How well do first-principles methods describe MnH6C2P2O6 (P-1)?

### Volume
| source | value | notes |
|---|---|---|
| r2SCAN | 9.58 Å³/atom | calculated |
| r2SCAN+rVV10 | 9.4 Å³/atom | calculated |
| measured | 9.61 Å³/atom | 298 K, diffraction |